Relaxed structures from a DFT study of Fe on In's site in InAs (F-43m)

They can include metastable forms and reference structures, such as a clean host or a free molecule. Learned potentials proposed many of the starting structures, and made any amorphous part.

A periodic cell (As27FeIn26, charge -3, net moment 2 μB), relaxed in DD-RSH-CAM:
54
Lattice="9.1235 0 -9.1235 0 9.1235 -9.1235 9.1235 9.1235 0" pbc="T T T"
In 12.14 12.148 -18.223
In 15.225 15.226 -18.214
As 10.58 10.608 -16.793
As 16.781 16.781 -16.785
As 13.685 13.684 -16.729
In 12.129 9.169 -15.241
In 9.149 12.147 -15.231
In 15.197 12.16 -15.202
In 12.167 15.201 -15.202
In 18.211 15.225 -15.233
In 15.237 18.223 -15.232
As 10.644 7.608 -13.705
As 7.604 10.648 -13.69
As 13.687 10.632 -13.683
As 10.64 13.685 -13.685
As 16.738 13.678 -13.682
As 13.687 16.746 -13.683
In 12.163 6.1 -12.17
In 9.119 9.116 -12.178
In 6.085 12.167 -12.163
In 12.165 12.16 -12.175
In 15.195 15.191 -12.175
In 15.24 9.168 -12.128
In 18.221 12.139 -12.137
In 9.158 15.227 -12.14
In 12.138 18.223 -12.132
As 10.654 4.561 -10.65
As 7.598 7.598 -10.648
As 13.704 7.606 -10.64
As 4.558 10.649 -10.643
As 10.643 10.639 -10.644
As 16.799 10.598 -10.566
As 7.607 13.7 -10.639
As 13.687 13.676 -10.633
As 10.591 16.781 -10.582
In 12.142 15.223 -9.157
In 9.116 6.07 -9.13
Fe 0.006 9.11 -9.117
In 6.07 9.116 -9.127
In 12.17 9.121 -9.125
In 15.23 12.141 -9.146
In 9.122 12.168 -9.124
As 7.597 4.561 -7.591
As 4.545 7.607 -7.6
As 10.645 7.599 -7.601
As 7.603 10.639 -7.602
As 13.695 10.639 -7.595
As 10.646 13.695 -7.601
In 6.08 6.101 -6.08
In 9.122 9.121 -6.075
In 12.161 12.163 -6.082
As 4.566 4.565 -4.557
As 7.609 7.607 -4.539
As 10.65 10.639 -4.548
